crystal; symmetry; system; theory; remark; result; measured
monoclinic Ba8Bi4O17; Cm; (11-1)-oriented surface; r2SCAN; perhaps lowered by a distortion; surface energy 0.68 J/m2; -
MoSi2-type Ti2Zn; I4/mmm; -; derived from the RPA on formation and cohesion (on r²SCAN's orbitals); -; formation energy of a compound per Zn atom by the RPA -0.52 eV; -
orthorhombic Y2ZnSi3; Fddd; (100)-oriented surface; r2SCAN; -; work function 4.11 eV; -
tetragonal KLiTe; P4/nmm; -; r2SCAN; -; bulk modulus 21 GPa; -
K3AlO3; C2/m; (22-1) surface; r2SCAN; -; surface energy 0.50 J/m2; -
BaMn2F6; P-31m; (10-11) surface; r²SCAN+U; -; surface energy 0.43 J/m2; -
tetragonal TiMnPt2; P4/mmm; (103)-oriented surface; r2SCAN; -; surface energy 1.91 J/m2; -
tetragonal Zr4TaAl3; I4/mcm; (110)-oriented surface; r2SCAN; -; work function 4.10 eV; -
Mn2FeNbO6; R3; -; r²SCAN+U; -; "shear modulus 66 GPa; Young's modulus 175 GPa"; -
4H-SrMnO3; P63/mmc; -; the RPA on the spins' coupling (on r²SCAN+U's orbitals); -; lead of parallel spins by the RPA -104 meV per magnetic atom; -
triclinic Cu3ZnV4O14; P1; -; r²SCAN+U; -; formation energy -1.88 eV/atom; -
trigonal BaBe2(PO4)2; P-3m1; -; r²SCAN0; -; "calculated least direct gap 7.86 eV; density 3.53 g/cm³; energy above competing phases -63 meV/atom"; BaBe2(PO4)2 (minjiangite, P6/mmm): density = 3.507 g/cm³ (single crystal, X-ray density)
orthorhombic SrTcO3; -; u: 2.5, j: 0.58, double counting: following, bands: r2scan, kelvin: 600; r²SCAN+DMFT at 600 K with U = 2.5 eV and J = 0.58 eV, paramagnetic; -; "paramagnet's largest lasting local moment along one axis by DMFT 2.29 μB; largest instantaneous local moment along one axis by DMFT 2.606 μB"; -
SrIBr2; C2/m; -; derived from diffusion Monte Carlo on cohesion (with LDA's fixed nodes) and from the RPA on formation and cohesion (on r²SCAN's orbitals); -; shortfall of the RPA's cohesive energy 0.25 eV per atom; -
cubic MnFe7; Fm-3m; -; r2SCAN; -; "density 7.44 g/cm³; energy above competing phases 123 meV/atom; cohesive energy 4.36 eV/atom; states at Fermi level 0.71 per eV per atom"; -
PbTi(BO3)2; R-3; -; r²SCAN+rVV10; -; "density 5.49 g/cm³; energy above competing phases 26 meV/atom; cohesive energy 6.39 eV/atom"; -
MgV4O10; P21; -; r²SCAN+U; -; bulk modulus 68 GPa; -
orthorhombic Zn3CrN4; Pmn2_1; -; r2SCAN; -; bulk modulus 169 GPa; -
Mg2Al2SiO5(OH)4; P21; -; r²SCAN+rVV10; -; net magnetic moment 0.00 μB/atom; -
Heusler Co2FeGa; -; -; r2SCAN; -; volume 11.4 Å³/atom; volume = 11.80 Å³/atom (diffraction)
tetragonal K5Te3; I4/m; (321)-oriented surface; r2SCAN; -; surface energy 0.26 J/m2; -
NbO; Pm-3m; -; r2SCAN; -; "shear modulus 158 GPa; Young's modulus 394 GPa"; -
alpha-Pt12Si5; -; (100)-oriented surface; r2SCAN; -; surface energy 1.32 J/m2; -
monoclinic Sr2CeTaO6; C2/m; -; r²SCAN+U; -; bulk modulus 137 GPa; -
orthorhombic Hf2ZrNi4Si4; Immm; -; r2SCAN; -; volume 13.9 Å³/atom; -
hexagonal Zr2RuAl3; P6_3/mmc; -; r2SCAN; -; bulk modulus 145 GPa; -
tetragonal LiBeP; P4/nmm; -; the RPA on formation and cohesion (on r²SCAN's orbitals); -; "cohesive energy by the RPA 3.35 eV per atom; formation energy by the RPA -0.69 eV per atom"; -
trigonal NaFeAlH6; P312; (0001)-oriented surface, no spin; r2SCAN; may be polar; surface energy 0.87 J/m2; -
orthorhombic Fe5Pt3; Cmmm; -; r2SCAN; -; "density 13.22 g/cm³; energy above competing phases 32 meV/atom; cohesive energy 5.29 eV/atom; states at Fermi level 0.55 per eV per atom"; -
rhombohedral NiPtF6; R-3; -; r²SCAN+U; -; net magnetic moment 0.25 μB/atom; saturation moment per atom = 0.136 μB (LiSbF6 type, 4.2 K, magnetization vs 1/H)
monoclinic BiAl(BO3)2; C2; -; r2SCAN; -; net magnetic moment 0.00 μB/atom; -
monoclinic BaZnCoF7; P2_1/c; -; r²SCAN+U; -; calculated band gap 2.20 eV; -